Calculated properties

When MoP (space group P-6m2) (-1.5% biaxial strain in the (0001) plane) is calculated with CHGNet 0.3.0 (machine-learned potential), the lowest zone-center optical phonon frequency (negative if imaginary) is 253.1 cm^-1.
We ran PET-MAD-S 1.6+D3(BJ) (machine-learned potential) on ordered P2Se0.5S2.5 (space group Cm, monoclinic) and found that its lowest zone-center optical phonon frequency (negative if imaginary) is -37.12 cm^-1.
We ran PET-OMat-S (machine-learned potential) on BGe2Ta (space group R3m, rhombohedral) and found that its lowest zone-center optical phonon frequency (negative if imaginary) is 68.60 cm^-1.
We ran PBEsol+SOC on intermetallic MgLiBi (space group F-43m, cubic) and found that its lowest zone-center optical phonon frequency (negative if imaginary) is 124.3 cm^-1.
When ferroelectric LiNbO3 (space group R3c, rhombohedral) (at a pressure of 1.5 GPa) is calculated with PBEsol, the lowest zone-center optical phonon frequency (negative if imaginary) is 151.3 cm^-1.
When gold hydride (AuH) (space group P63mc, hexagonal) is calculated with PBEsol, the lowest zone-center optical phonon frequency (negative if imaginary) is 15.79 cm^-1.
We ran MACE-MPA-0 (machine-learned potential) on lutetium tantalum niobium oxide (Lu2TaNbO8) (space group P2, monoclinic) and found that its lowest zone-center optical phonon frequency (negative if imaginary) is 83.58 cm^-1.
When scandium copper indium oxide (ScCu2InO4) (space group P-3m1, trigonal) is calculated with LDA, the lowest zone-center optical phonon frequency (negative if imaginary) is 41.78 cm^-1.
We ran LDA on lithium calcium chloride (Li6CaCl8) (space group Fm-3m, cubic) and found that its lowest zone-center optical phonon frequency (negative if imaginary) is 102.0 cm^-1.
When tin antimonide (SnSb) (space group P4/mmm, tetragonal) is calculated with PET-OMAD-S (machine-learned potential), the lowest zone-center optical phonon frequency (negative if imaginary) is 29.48 cm^-1.
When H4MgZnO4 (space group C2/m) (+1.5% uniaxial strain along [010], other dimensions held) is calculated with PET-OMat-S+D3(BJ) (machine-learned potential), the lowest zone-center optical phonon frequency (negative if imaginary) is 142.4 cm^-1.
When cubic perovskite RbZnF3 (space group Pm-3m) is calculated with PBEsol, the lowest zone-center optical phonon frequency (negative if imaginary) is 116.8 cm^-1, the average high-frequency dielectric constant is 2.551, the direction-averaged n(0) is 1.597 and the birefringence (ne − no) is 0.000. Experimentally, RbZnF3 (Pm-3m) has a refractive index of 1.508 (powder, at 589 nm, grain immersion).
We ran GFN1-xTB (tight binding) on indium gallium aluminum phosphide (InGaAl2P4) (space group P3m1, trigonal) ((0001) plane strained biaxially by +3%, remaining dimensions unchanged) and found that its lowest zone-center optical phonon frequency (negative if imaginary) is 51.08 cm^-1.
When CdZnSSe (space group R3m) (+1% biaxial strain in the (0001) plane) is calculated with PBEsol, the lowest zone-center optical phonon frequency (negative if imaginary) is 46.09 cm^-1.
We ran MACE-MPA-0 (machine-learned potential) on Mg2SiMoO7 (space group Cm) and found that its lowest zone-center optical phonon frequency (negative if imaginary) is 112.5 cm^-1.
When gallium phosphide (GaP) ([110]–[001] shear strain: +3%) is calculated with PBEsol, the lowest zone-center optical phonon frequency (negative if imaginary) is 351.4 cm^-1.
When yttrium indium nitride (Y2InN3) (space group P-3m1, trigonal) (at a pressure of 15 GPa) is calculated with PBE+D3(BJ)-ATM, the lowest zone-center optical phonon frequency (negative if imaginary) is 117.7 cm^-1 and the average high-frequency dielectric constant is 8.843.
We ran SevenNet-0 (machine-learned potential) on CaHgOS (space group P63mc, hexagonal) ((0001)-plane biaxial strain: -0.8%) and found that its lowest zone-center optical phonon frequency (negative if imaginary) is 26.50 cm^-1.
We ran GFN1-xTB (tight binding) on ordered Si0.5Ge0.25Sn0.25 (space group P3m1, trigonal) (at a pressure of 1 GPa) and found that its lowest zone-center optical phonon frequency (negative if imaginary) is 38.86 cm^-1.
We ran PET-OMat-S (machine-learned potential) on intermetallic NbMoCo (space group Ima2, orthorhombic) and found that its lowest zone-center optical phonon frequency (negative if imaginary) is 132.4 cm^-1.
We ran SevenNet-0 (machine-learned potential) on FNSr2 (space group R-3m, rhombohedral) and found that its lowest zone-center optical phonon frequency (negative if imaginary) is 93.46 cm^-1.
When GeHfO6Zn2 (space group R3, rhombohedral) is calculated with MACE-MPA-0 (machine-learned potential), the lowest zone-center optical phonon frequency (negative if imaginary) is 48.26 cm^-1.
When intermetallic Li2Sn (space group Fm-3m, cubic) is calculated with PBEsol, the lowest zone-center optical phonon frequency (negative if imaginary) is 282.4 cm^-1.
When Ge8Pb3Si5 (space group Pmm2, orthorhombic) is calculated with PET-MAD-S 1.6 (machine-learned potential), the lowest zone-center optical phonon frequency (negative if imaginary) is 23.28 cm^-1.